BaBrPSr (R3m) by r²SCAN -> density 4.010 g cm⁻³, average nearest-neighbour interatomic distance 3.138 Å, cell parameter a 4.504 Å, unit-cell parameter c 23.74 Å, average distance from the P site to its 6 nearest neighbors 3.078 Å
Zn2ZrTi (P4mm) by HSE06 -> lowest q = 0 optical phonon frequency ν_opt (minus sign if imaginary) 125.4 cm-1
Al5P3BiSb (R3m) by HISS -> theoretical smallest valence-to-conduction band gap at the same k-point 0.897 eV
GaSrZn (Imm2) by HSE06 -> electronic DOS in a window of about ±0.2 eV centered on the Fermi energy 0.327 states/eV per atom
AgAuInPd (I4̄m2), -3.6% (100) biaxial strain, out-of-plane dimension fixed by r²SCAN -> theoretical energy gap 0.0 eV
Cd₂S₃SeZn₂ (Pmm2) by PBEsol -> formation energy per atom -0.7 eV atom⁻¹
Y2LuAlO (P4/mmm), at 10 GPa by MACE-MPA-0 (machine-learned potential) -> lowest q = 0 optical phonon frequency ν_opt (minus sign if imaginary) 97.08 cm-1
AgAl₂Ba (R3̄m) by PBEsol -> formation energy per atom -0.2 eV atom⁻¹
As₄La₂Ni₃Pd (C222) by HISS+SOC -> theoretical energy gap 0.0 eV
Al₅As₆In (P3̄1m), uniaxial [11̄00] strain of -3%, laterally clamped by r²SCAN -> average nearest-neighbour interatomic distance 2.603 Å, d_min(Al–first shell) 2.573 Å, maximum distance from Al to its first-shell neighbors 2.697 Å
potassium auride oxide (Pm3̄m) by BLYP+D3(BJ) -> volume 27 Å3/atom [measured: volume 28.78 Å³/atom (diffraction)]
CNNb₂ (P3m1) by PBEsol -> theoretical energy gap 0.0 eV
Hf3CP2 (Immm) by HSE06 -> theoretical energy gap 0.0 eV
NaLaTe2 (R-3m) by r²SCAN (remark: without LO-TO splitting) -> highest Γ-point phonon frequency 156 cm-1
HgN₂ (C2/m) by HSE06 -> theoretical energy gap 1.6 eV
Sr2NiSi3 (Pmm2) by LDA -> electronic DOS in a window of about ±0.2 eV centered on the Fermi energy 0.401 states/eV per atom